We ran HSE06 on Ge1 Ni1 Sb1 (R3̄m) (constrained to the NiSnSb lattice) and found that its theoretical band gap E_g is 0.00 eV. We ran GLLB-SC on Be1 S2 Zn1 (Pmn2₁) and found that its theoretical band gap E_g is 4.74 eV. We ran HSE06 on famatinite Cu₃SbS₄ (biaxially strained by +1.6% in the (100) plane) (remark: doubtful) and found that its theoretical band gap E_g is 0.75 eV. As measured, unstrained Cu3SbS4 (famatinite, I-42m) has a band gap of 0.74 eV (298 K). When C1 Mg1 N2 (P6₃/mmc) is calculated with DD-RSH-CAM, the theoretical band gap E_g is 6.45 eV. We ran PBEsol+D3 on Nowotny–Juza LiZnP and found that its theoretical band gap E_g is 1.15 eV. When it is measured, the band gap is 2.04 eV (half-Heusler). When Hg3 Pb1 Se1 Te3 (R3m) is calculated with HSE06, the theoretical band gap E_g is 0.25 eV. When wurtzite GaP (P6₃mc) is calculated with BLYP, the theoretical band gap E_g is 1.05 eV. Measurements on GaP (P63mc) find a band gap of 2.19 eV (nanostructure, film, 10 K, photoluminescence excitation). When MgZnO2 (R3m) (+3.6% biaxial strain in the (10-10) plane) is calculated with GLLB-SC, the theoretical band gap E_g is 3.59 eV. In experiments on Mg0.5Zn0.5O (alloy), the band gap is 4.5 eV (film, metastable solid solution). We ran HSEsol on Au1 Pd4 (Immm) (biaxially strained by +1.5% in the (010) plane) and found that its theoretical band gap E_g is 0.00 eV. When C3 Hf4 N1 (Pm3̄m) is calculated with MS2, the theoretical band gap E_g is 0.00 eV. When HgHfO3 (R-3c) is calculated with r2SCAN, the theoretical band gap E_g is 1.84 eV. When As4 In5 P1 (R3m) is calculated with mTASK, the theoretical band gap E_g is 0.77 eV.